Benchmark for SrV2O(PO4)2 (Pnma)

Volume: calculated: r²SCAN+U 12.58 Å³/atom | expt.: 12.43 Å³/atom (diffraction)